Computed values

Compound & Space group & System & Functional & Remark & Mean atomic volume [A^3/atom] & experiment \\
\hline
CoNi$_{4}$Si$_{10}$ & I4/m, #87 & at 10 GPa & SevenNet-l3i5 (machine-learned potential) & - & 12.6 & - \\
Zr$_{3}$NbC$_{4}$ & R$\bar{3}$m, #166 & +1% biaxial strain in the (0001) plane & PBE & - & 12.7 & - \\
Al$_{4}$PSb$_{2}$As & Pmm2, #25 & at 2 GPa & LDA & - & 23.9 & - \\
Ca$_{2}$TiCrO$_{6}$ & P4/mmm, #123 & at 12 GPa & PET-OMat-S (machine-learned potential) & - & 10.7 & - \\
Ti$_{6}$IrAg & Pm$\bar{3}$, #200 & - & MACE-MPA-0 (machine-learned potential) & - & 16.0 & - \\
spinel MgRh$_{2}$O$_{4}$ & Fd$\bar{3}$m, #227 & +1% biaxial strain in the (111) plane & PBEsol & - & 11.2 & unstrained MgRh2O4 (Fd-3m): volume = 11.08 Å³/atom (diffraction) \\
beta-zinc diphosphide & P2$_{1}$/c, #14 & - & SevenNet-0+D3(BJ) (machine-learned potential) & - & 19.1 & ZnP2 (P41212): volume = 19.99 Å³/atom (diffraction) \\
B4N3P & Cm & - & GFN1-xTB (tight binding) & - & 7.4 & - \\
A15 V3Pt & Pm-3n & +3% biaxial strain in the (110) plane & MEAM (force field) & - & 14.3 & unstrained V3Pt (Pm-3n): volume = 13.89 Å³/atom (diffraction) \\
Ag$_{2}$Se (silver selenide) & I4/mmm, #139 & - & MACE-MPA-0 (machine-learned potential) & doubtful & 22.2 & Ag2Se (P212121): volume = 19.86 Å³/atom (290 K, diffraction) \\
Au$_{5}$CuSn$_{2}$ & Pmm2, #25 & - & PET-OMat-S (machine-learned potential) & doubtful: it relaxed to a cell whose proportions differ from the given one's by over 8% & 19.5 & - \\
NiPd$_{2}$In & F$\bar{4}$3m, #216 & - & PET-OMAD-S (machine-learned potential) & - & 14.7 & - \\
Mg2GeSiO6 & Cc & +2.4% biaxial strain in the (010) plane & rigid-ion Morse (force field) & - & 11.9 & - \\
CsCl-type rubidium bromide & Pm$\bar{3}$m, #221 & - & rev-vdW-DF2 & - & 34.3 & RbBr (Fm-3m): volume = 40.65 Å³/atom (diffraction) \\
InGa$_{2}$ScN$_{4}$ & P3m1, #156 & - & PBE & - & 13.6 & - \\
HfNb7C2N6 & Pmm2 & - & revTPSS & - & 11.1 & - \\